DFT results

| Compound | Symmetry | Case | observed | Theory | Remark | Result |
|---|---|---|---|---|---|---|
| Ni<sub>7</sub>As<sub>2</sub>Te | No. 139 | - | - | r2SCAN+SOC | - | density of states N(E) averaged over approximately E<sub>F</sub> ± 0.4 eV 0.700 states/eV per atom |
| RbCeSe<sub>2</sub> | No. 166 | (11-20)-oriented surface, 4.3 Å film | - | MS1 | - | total magnetic moment per atom 0.25 μ_B/atom |
| Sr3Mn2O7 | I4/mmm | neutral O vacancy (site 3 of 3), 48-atom cell | - | HSE06 | not the ground state | calculated max. energy gap near E<sub>F</sub> 0.308 eV; calculated HOMO-LUMO gap 0.000 eV; M<sub>tot</sub> per cell 26 Bohr magnetons; largest atomic spin magnetic moment 3.323 Bohr magnetons |
| BaAuO<sub>2</sub> | No. 194 | (11-20)-oriented surface, 4.2 Å film | - | r2SCAN | - | vacuum work function 4.85 eV |
| CdZn<sub>5</sub>Se<sub>3</sub>Te<sub>3</sub> | No. 8 | gold-on-zinc substitution (Au<sub>Zn</sub>) (site 3 of 5), 1 in 15 | - | PBEsol | - | ΔE<sub>sub</sub> 1.81 eV |
| CoPdNi<sub>2</sub> | No. 123 | (110)-oriented surface, 5.4 Å film | - | PET-OMat-S (machine-learned potential) | - | surface energy 2.04 J/m² |
| Cs<sub>2</sub>CdS<sub>2</sub> | No. 72 | neutral native sulfur interstitial (S<sub>i</sub>), 50-atom cell, from the pure elements | - | r2SCAN | - | E<sub>f</sub> 0.20 eV |
| Ru<sub>4</sub>Ni<sub>3</sub> | No. 12 | (100)-oriented surface, 8.5 Å film | - | HSE06 | doubtful: it includes the strain energy of another functional's geometry | surface energy 3.03 J/m² |
| VPd<sub>14</sub>Al | No. 123 | neutral vanadium-on-palladium antisite (site 4 of 5), 32-atom cell, from the pure elements | - | PET-OMat-S (machine-learned potential) | - | E<sub>f</sub> -0.71 eV |
| Ga5AlN2P4 | Cm | neutral P-on-Ga antisite (site 5 of 5), 36-atom cell | - | MVS | - | calculated max. energy gap near E<sub>F</sub> 0.587 eV; calculated HOMO-LUMO gap 0.587 eV |
| NaBi2 | Fd-3m | K substituting for Na, 6.25% K | - | PBEsol | doubtful | density of states N(E) averaged over approximately E<sub>F</sub> ± 0.4 eV 0.312 states/eV per atom |
| Hf<sub>5</sub>In | No. 189 | - | - | PBEsol | - | ΔH<sub>f</sub> -0.08 eV per atom |
| nickel monoboride | No. 63 | tin-on-nickel substitution (Sn<sub>Ni</sub>), 1 in 12 | - | PBEsol | - | density of states N(E) averaged over approximately E<sub>F</sub> ± 0.4 eV 0.431 states/eV per atom |
| Ir<sub>4</sub>CoAl<sub>5</sub> | No. 123 | (110)-oriented surface, 4.2 Å film | - | HSE06 | - | density of states N(E) averaged over approximately E<sub>F</sub> ± 0.2 eV 0.394 states/eV per atom; degree of spin polarisation around E<sub>F</sub> 6.29 %; largest atomic spin magnetic moment 1.728 Bohr magnetons |
| HfTiCu3 | P4/nmm | (100) surface, 9.5 Å film | - | mBEEF | - | vacuum work function 3.88 eV |
| europium(II) hydride | No. 62 | - | band gap 1.85 eV (optical absorption) | PBEsol+U+SOC | - | calculated band gap E<sub>g</sub> 0.87 eV |